Compound; Space group; System; Theory; Mean atomic volume [Å3/atom]; lab value
Ta2Lu4O11; C2; -; PBE; 12.2; -
BeMnZr; Cmcm; NM calculation; r2SCAN; 13.4; -
ordered PdIn0.5Ga0.5; P4/mmm; -; r2SCAN; 16.0; -
Ta2LaSi2C; P4/mmm; -; r2SCAN; 17.6; -
PdCrAs; P4/nmm; -; PBE; 15.8; -
AuBa2P2; C2/m; -; PBE; 30.2; -
NiPb6; I4/mmm; no spin; r2SCAN; 28.8; -
V2AlO4; Fd-3m; -; r2SCAN; 10.0; volume = 9.82 Å³/atom (diffraction)
NbScGe; P-62m; -; r2SCAN; 18.9; -
L21 InAu2Gd; -; -; r2SCAN; 21.4; volume = 20.89 Å³/atom (diffraction)
HgPbF3; Cmce; -; r2SCAN; 16.9; -
InCuCs2Cl6; P63mc; -; r2SCAN+rVV10; 26.9; -
ZrCoGeO; P4/nmm; -; r2SCAN; 13.3; -
GaInZnS4; R3m; -; r2SCAN+rVV10; 21.2; -
LiB2C2; Pnnm; -; r2SCAN; 9.0; -
PdCs2BrCl4; P4/mmm; -; HSEsol; 34.0; -